We ran HISS on a FePt2(001) slab (I4_1/amd, No. 141) (17.2-Å-thick slab) and found that its density of states within about 0.2 eV of the Fermi level is 0.313 states/eV per atom, its spin polarisation near the Fermi level is 3.14 % and its largest spin moment on one atom is 3.670 μB. We ran MGGAC on a BeZn2S3(010) slab (Imm2, No. 44) (5.5-Å-thick slab) and found that its ionization potential is 6.35 eV. We ran HSEsol on a CaMnF6(100) slab (C2/m, No. 12) (3.9-Å-thick slab) and found that its theoretical band gap is 4.52 eV. When In(Cu) in Cu3AsS4 (P-43m, No. 215) (1-in-12 replacement) is calculated with DFT (r2SCAN), the substitution energy is -0.11 eV. We ran HSE06@PBE on a two-dimensional crystal of stibnite antimony trisulfide (Pnma, No. 62) (thickness 1 layer) and found that its theoretical band gap is 1.96 eV. Measurements on bulk Sb2S3 (orthorhombic, Pnma) find a band gap of 1.7 eV (300 K). We ran DFT (r2SCAN) on a CdSn4Se5(100) slab (I4/m, No. 87) (18.6-Å-thick slab) and found that its mean distance to the nearest neighbour is 2.738 Å, its distance between the film's outermost nuclei is 18.53 Å and its shortest distance between two atoms is 2.652 Å. When NdSF (P4/nmm) is calculated with DFT-PBEsol, the volume is 17.2 Å³/atom. Measurements on NdSF (P4/nmm) find a volume of 17.76 Å³/atom (diffraction). When a CoCr2Se4(110) slab (C2/m, No. 12) (10.2-Å-thick slab) is calculated with hybrid DFT (HSE06), the work function is 5.50 eV. When a two-dimensional crystal of InGe6Te8 (R-3, No. 148) (2 layers thick) is calculated with rMS-RPBEl, the work function is 4.86 eV. When CaCu2O3 (Pmmn) is calculated with hybrid DFT (HSE06) (remark: doubtful: it includes the strain energy of another functional's geometry), the formation energy is -1.30 eV/atom. When the (010) surface of Ca6Pd5Ag (Cmmm) (22.3 Å film) is calculated with r2SCAN+SOC (remark: doubtful: it includes the strain energy of another functional's geometry), the surface energy is 0.78 J/m2. When a two-dimensional crystal of MgZnBi (C2/m, No. 12) (2 layers thick) is calculated with vdW-DF3-opt2, the work function is 4.24 eV. We ran DFT (r2SCAN) on a neutral O vacancy (2-fold site) in SrBi2Al2O7 (R32) (48-atom cell) and found that its theoretical widest gap near the Fermi level is 1.986 eV and its theoretical gap between filled and empty levels is 1.986 eV. When neutral Ti(Pt) in TiTcPtAl (F-43m, No. 216) (32-atom simulation cell, with respect to the elemental phases) is calculated with MACE-MPA-0 (machine-learned potential), the formation energy is 1.72 eV. We ran HSE12 on a (110)-oriented film of Y2NiZn (thickness of about 10 Å, with substitution of the outermost Y by Sc) and found that its theoretical band gap is 0.00 eV. When a Mg5Sc3(100) slab (I4/mmm, No. 139) (7.5-Å-thick slab) is calculated with DFT-PBEsol, the surface energy is 1.08 J/m2. We ran GAM on neutral v(Pt) in Nb6VPt (I4/mmm, No. 139) (32-atom supercell) and found that its density of states within about 0.4 eV of the Fermi level is 1.100 states/eV per atom. We ran DFT-PBEsol on an AgGa3Al(10-10) slab (P6_3mc, No. 186) (5.1-Å-thick slab) and found that its mean distance to the nearest neighbour is 2.640 Å, its distance between the film's outermost nuclei is 5.861 Å and its shortest distance between two atoms is 2.550 Å. We ran MACE-MPA-0 (machine-learned potential) on Re substituting for Nb in NbS (P3m1) (1 in 18) (remark: doubtful) and found that its substitution energy is 2.47 eV. When Si(Ge) in Ca3PdAl3Ge2 (P31m, No. 157) (1-in-6 replacement) is calculated with hybrid DFT (HSE06), the density of states within about 0.4 eV of the Fermi level is 0.313 states/eV per atom. When a (110)-oriented film of Nb4VC5 (roughly 9 Å in thickness, a {321} face of the cubic parent, outermost niobium substituted with molybdenum) is calculated with TM, the density of states within about 0.2 eV of the Fermi level is 0.489 states/eV per atom. We ran MACE-MPA-0 (machine-learned potential) on Sb(Te) (next to 3 Pb and 3 Sn) in Pb3Sn2HgTe6 (P-1, No. 2) (1-in-18 replacement) and found that its substitution energy is 0.91 eV. When Zr substituting for Sc in SrScSb (I4/mmm) (1 in 10) is calculated with PET-OMat-S (machine-learned potential), the substitution energy is 0.43 eV. When neutral Se(Te) in MgCd2Se2Te (P3m1, No. 156) (24-atom simulation cell, with respect to the elemental phases) is calculated with DFT (r2SCAN), the formation energy is -0.48 eV. We ran DFT (LDA) on AgHg2GaSe3S (Cm, No. 8) (remark: doubtful: it includes the strain energy of another functional's geometry) and found that its energy of mixing from AgHg2GaSe4 and AgHg2GaS4 in the I-42m structure is 2.248 meV/atom. When the (010) surface of AgNi2GaF8 (Cmmm) (10.1 Å film) is calculated with WC (remark: doubtful: it includes the strain energy of another functional's geometry), the surface energy is 0.45 J/m2. We ran rVV10 on Li2TeCl6 (P-31m, No. 162) and found that its volume is 23.2 Å³/atom. We ran DFT (r2SCAN) on Ga substituting for Mg in MgVO3 (Cmcm) (1 in 6) and found that its substitution energy is 3.64 eV. When a two-dimensional crystal of Ni3GaTe2 (P6_3/mmc, No. 194) (thickness 1 layer) is calculated with r2SCAN+rVV10, the density of states within about 0.2 eV of the Fermi level is 0.573 states/eV per atom. We ran DFT (r2SCAN) on InGa3P3Sb (Pm, No. 6) and found that its shear modulus (Hill average) is 41.83 GPa, its Young's modulus (Hill average) is 104.7 GPa, its Poisson's ratio (Hill average) is 0.251, its Vickers hardness (empirical estimate) is 6.316 GPa, its longitudinal speed of sound in a polycrystal is 5.162 km/s and its transverse speed of sound in a polycrystal is 2.975 km/s. We ran DFT-PBEsol on a BaSrRhO3(100) slab (C2/m, No. 12) (19.6-Å-thick slab) and found that its surface energy is 0.59 J/m2. We ran evGW0@r2SCAN on Ba2CN2BrI (Cm, No. 8) and found that its theoretical widest gap near the Fermi level is 5.729 eV and its theoretical gap between filled and empty levels is 5.729 eV.